Computed values

compound, symmetry, case, observed, method, remark, result
Ag2ZnSiSe4, I-4, "(100) surface, 15.0 Å film", -, DFT-PBE, -, mean distance to the nearest neighbour 2.392 Å; distance between the film's outermost nuclei 15.36 Å; shortest distance between two atoms 2.216 Å
GeN2Zn, "P3m1, no. 156", "neutral Vac_{Zn} center, 36-atom cell, chemical potentials of the pure elements", -, DFT (LDA), doubtful: it includes the strain energy of another functional's geometry, formation energy 4.54 eV
LaYAl2O6, R32, "neutral La-on-Y antisite, 40-atom cell, from the pure elements", -, DFT-PBE, -, formation energy -0.06 eV
zinc-blende GaP (110), "F-43m, no. 216", slab thickness = 9.7 Å, "bulk GaP (zinc blende, F-43m): band gap 2.34 eV (10 K)", PBE0@PBE, -, theoretical band gap 2.33 eV